First-principles data

At the r2SCAN meta-GGA level, As substituting for Ge in SrRu2Ge2 (I4/mmm) (1 in 10) shows a lattice constant a of 4.308 Å, a lattice constant c of 10.39 Å, a mean distance from the doped site to its 4 nearest neighbours of 2.410 Å and a change in volume per atom of -0.029 %.
According to r²SCAN+D3(BJ), an antimony-for-tellurium substitution (site 3 of 3) in triclinic ordered HfSSe0.25Te0.75 (No. 1) (site fraction 1/6) has a lattice constant a of 3.732 Å, a lattice constant b of 6.463 Å, a lattice constant c of 13.28 Å, a mean distance from the doped site to its 3 nearest neighbours of 2.945 Å and a change in volume per atom of -0.616 %.
At the r2SCAN meta-GGA level, orthorhombic Ag5Al (No. 65) shows a lattice constant a of 4.059 Å, a lattice constant b of 12.13 Å, a lattice constant c of 4.113 Å, a density of 9.287 g/cm³, a mean distance to the nearest neighbour of 2.839 Å and a shortest distance between two atoms of 2.831 Å.
According to r2SCAN meta-GGA, Fe substituting for Ni in MnRh4NiGa2 (P4/mmm) (1 in 4) has a lattice constant a of 4.231 Å, a lattice constant c of 5.982 Å, a mean distance from the doped site to its 8 nearest neighbours of 2.576 Å and a change in volume per atom of 0.325 %.
According to DFT (PBEsol), a barium-for-cerium substitution in alpha-NaFeO2-type KCeS2 (site fraction 1/7) has a lattice constant a of 4.199 Å, a lattice constant c of 21.69 Å, a mean distance from the doped site to its 6 nearest neighbours of 3.060 Å and a change in volume per atom of 2.469 %.
According to DFT (PBEsol), La substituting for Y in YAuSi (P63mc) (1 in 8) has a lattice constant a of 4.260 Å, a lattice constant c of 7.758 Å, a mean distance from the doped site to its 12 nearest neighbours of 3.183 Å and a change in volume per atom of 1.729 %.
According to r2SCAN meta-GGA, Hf3Zr13W2P18 (C2) (far pair) has a lattice constant a of 12.31 Å, a lattice constant b of 11.16 Å, a lattice constant c of 10.47 Å and a shortest distance between the two W atoms of 5.235 Å.
At the r2SCAN meta-GGA level, a selenium-for-tellurium substitution in hexagonal Y6FeTe2 (No. 189) (site fraction 1/6) shows a lattice constant a of 8.296 Å, a lattice constant c of 4.071 Å, a mean distance from the doped site to its 9 nearest neighbours of 3.202 Å and a change in volume per atom of -1.362 %.
At the r2SCAN meta-GGA level, triclinic MgNiZn11 (No. 2) shows a lattice constant a of 4.989 Å, a lattice constant b of 6.552 Å and a lattice constant c of 6.690 Å.
According to r2SCAN meta-GGA, cubic CaCo4Cu3O12 (No. 204) has a lattice constant a of 7.142 Å. Measurements on it find a = 7.123 Å.
According to HSE06 hybrid DFT, rhombohedral Ba3W2O9 (No. 166) has a lattice constant a of 5.731 Å and a lattice constant c of 20.94 Å.
At the r2SCAN meta-GGA level, orthorhombic Hf5IrGa2 (No. 69) shows a lattice constant a of 9.737 Å, a lattice constant b of 9.737 Å and a lattice constant c of 12.97 Å.
At the r2SCAN meta-GGA level, a silver-for-molybdenum substitution in tetragonal TiWMo2Si8 (No. 123) (site fraction 1/8) shows a lattice constant a of 3.215 Å, a lattice constant c of 15.85 Å, a mean distance from the doped site to its 10 nearest neighbours of 2.714 Å and a change in volume per atom of 0.984 %.
At the r2SCAN meta-GGA level, a scandium-for-tantalum substitution (next to 12 Co, 3 Ta and 1 W) in trigonal ordered TaW0.5Mo0.5Co4 (No. 156) (site fraction 1/6) shows a lattice constant a of 4.743 Å, a lattice constant c of 7.756 Å, a mean distance from the doped site to its 16 nearest neighbours of 2.840 Å and a change in volume per atom of 0.244 %.
At the r2SCAN meta-GGA level, a tin-for-aluminum substitution (site 4 of 4) in trigonal WMoCuAl9 (No. 149) (site fraction 1/27) shows a lattice constant a of 4.891 Å, a lattice constant c of 8.734 Å, a mean distance from the doped site to its 12 nearest neighbours of 2.858 Å and a change in volume per atom of 1.455 %.
At the r2SCAN meta-GGA level, a calcium-for-scandium substitution (next to 6 Cl) in rhombohedral Sc7NiCl12 (No. 148) (site fraction 1/14) shows a lattice constant a of 13.23 Å, a lattice constant c of 9.302 Å, a mean distance from the doped site to its 6 nearest neighbours of 2.705 Å and a change in volume per atom of 1.917 %.